Computed values

Cd1 Sn1 Te4 Zn2 in No. 82 by LDA (remark: doubtful: the gap is so narrow that the bands may be inverted) → effective mass of electrons 0.21 m0
Ge1 Hf1 Mn1 Rh1 in No. 216 by PBEsol (remark: without LO-TO splitting) → top zone-centre optical mode 242 cm-1
Hg1 Pb2 S4 Sn1 in No. 10 by MS2 (remark: doubtful: it includes the strain energy of another functional's geometry) → enthalpy of formation -0.35 eV atom⁻¹
As1 La1 Pt1 in No. 109 by HSE06 → density of electronic states g(E) within roughly 0.2 eV on either side of the Fermi level 0.308 states/eV per atom, modulus of rigidity (Hill average) 45.37 GPa, modulus of elasticity (Hill average) 120.4 GPa, c11 177.8 GPa, c12 73.33 GPa, c13 81.32 GPa
Al1 F2 H4 Lu1 in No. 139 by PBEsol (remark: doubtful) → reciprocal of the direction-averaged inverse hole effective mass 0.653 m0
Ca1 O8 P2 Si1 in No. 15, uniaxial strain ∥ [001]: -3.6% by HSE06 → theoretical lowest direct bandgap 8.004 eV
CaMg3La2Pt4 in C222 by LDA → density of electronic states g(E) within roughly 0.2 eV on either side of the Fermi level 0.510 states/eV per atom
Ir5Pd in Pm, at 4 GPa by PBEsol → theoretical band-gap energy 0.00 eV
Se2 Sn3 Te1 in No. 164, P-3m1 before relaxation by r²SCAN+rVV10 → enthalpy of formation -0.38 eV atom⁻¹
Nb1 Rb3 Se2 Te2 in No. 42 by HISS → theoretical lowest direct bandgap 2.424 eV, reciprocal of the direction-averaged inverse hole effective mass 0.968 m0
Ca1 Ge1 Pd2 Si1 in No. 129 by HSE06 → volume 18.2 Å3/atom
C4H10N12O8 in No. 15, at a pressure of 1.5 GPa by r²SCAN+D4 (remark: doubtful: the k-points may have missed a band edge, or a crossing of bands) → reciprocal of the direction-averaged inverse hole effective mass 2.192 m0
Ga1 Sn2 V2 in No. 64 by PBE → volume 17.9 Å3/atom; vs measured: volume = 17.69 Å³/atom (diffraction)
ZrScRu in Pmmm by PET-OMat-S (machine-learned potential) (remark: without LO-TO splitting) → top zone-centre optical mode 284 cm-1
WRu3 in Imm2 by PET-OMat-S (machine-learned potential) → incompressibility 274 GPa
Bi1 Fe1 O4 in No. 109 by PET-OMat-S (machine-learned potential) (remark: without LO-TO splitting) → top zone-centre optical mode 644 cm-1
Bi1 Fe2 O1 in No. 141 by PBEsol (remark: doubtful) → enthalpy of formation -0.25 eV atom⁻¹
F5 In2 Pd1 in No. 123, (001) plane strained biaxially by +1% by PBEsol (remark: doubtful: the k-mesh, or the interpolation on it, may be too coarse) → R at 589 nm 5.361 %, index of refraction at 589 nm 1.592, k at 589 nm 0.100
Ag6 In2 Ni3 in No. 12 by PBEsol (remark: without LO-TO splitting) → top zone-centre optical mode 194 cm-1
CuSbF6 (copper(I) hexafluoroantimonate) in No. 225 by SCAN+rVV10 → theoretical band-gap energy 0.00 eV
RbCrTe2O8 in P-3 by r²SCAN+SOC (remark: doubtful) → reciprocal of the direction-averaged inverse hole effective mass 8.707 m0
C6Al2Cl10N2S4 in P-1, at 1 GPa by LDA → theoretical lowest direct bandgap 0.844 eV
CdSiP2 in I-42d by r2SCAN → enthalpy of formation -0.28 eV atom⁻¹; vs measured: formation enthalpy = -108.8 kJ/mol
alpha-boron in No. 166 by HSE06 → effective mass of electrons 1.18 m0; vs measured: B (β-rhombohedral, R-3m): electron mass = 4.5 m_e